First-principles data

compound & symmetry & theory & cell volume per atom [Å^3/atom] & experiment \\
\hline
BiBO3 & R-3c & r2SCAN & 13.0 & BiBO3 (P21/c): volume 13.07 Å³/atom (diffraction) \\
KBe2F5 & P321 & PBE & 14.5 & - \\
BiPt3Se5 & P31m & r2SCAN & 22.1 & - \\
Sr3BiO3Br3 & Cm & HSEsol & 30.8 & - \\
Cu3NbTe2Se2 & Cmm2 & r2SCAN & 24.6 & - \\
Bi & I4/mcm & r2SCAN+rVV10 & 31.9 & Bi (R-3m): volume 34.99 Å³/atom (4 K, diffraction) \\
MgFe3C & R-3m & r2SCAN & 11.9 & - \\
Ni2Pd2Be & I4/mmm & r2SCAN & 11.7 & - \\
UO & P6_3/mmc & r2SCAN & 14.9 & UO (Fm-3m): volume 14.89 Å³/atom (diffraction) \\
LuScIrPt & F-43m & PBE & 18.6 & - \\
Li3PS4 & I-42m & r2SCANh & 19.5 & - \\
KSbF6 & P4_2/mcm & r2SCAN+rVV10 & 16.0 & - \\
CaCu2O2 & I41/amd & r2SCAN+rVV10 & 12.8 & - \\
TlCdCl3 & Pnma & r2SCAN & 26.7 & volume 26.44 Å³/atom (diffraction) \\
CsHg4Cl5 & I4/mmm & PBE & 32.4 & - \\
Ba3SnRe2O9 & P4/mmm & r2SCAN & 13.5 & - \\
TlAcSe2 & Fm-3m & optB86b-vdW & 27.4 & - \\
BaRu4P4 & Cmmm & r2SCAN+rVV10 & 21.5 & - \\
KCoO2 & P2_1/c & r2SCAN+U & 16.3 & KCoO2 (P4/nmm): volume 14.36 Å³/atom (diffraction) \\
Ti4NH3 & R-3m & r2SCAN & 9.2 & - \\
CaFe2AsN & Cmcm & PBEsol & 12.9 & - \\
SrCaGe & Pnma & r2SCAN & 30.5 & volume 30.77 Å³/atom (diffraction) \\
KTlO & C2/m & r2SCAN+rVV10 & 22.7 & volume 23.41 Å³/atom (diffraction) \\
Ag(NH3)Br & P2_1/m & r2SCAN+rVV10 & 13.3 & volume 13.75 Å³/atom (100 K, diffraction) \\
Mg3Mn3V2S8 & P-3m1 & r2SCAN & 17.2 & - \\
BaPo & F-43m & HSEsol & 61.4 & - \\
Nb2IrZn3 & P6_3/mmc & r2SCAN & 14.9 & - \\
LuAl3Se6 & P-31m & r2SCAN+rVV10 & 25.3 & - \\
BaErCuS3 & Cmcm & r2SCAN & 22.7 & - \\
RuSb2Te & P-1 & r2SCAN & 25.4 & - \\
Tl3SbO3 & P63mc & r2SCAN+rVV10 & 20.9 & - \\
ScBeGe & P6_3/mmc & r2SCAN & 15.6 & - \\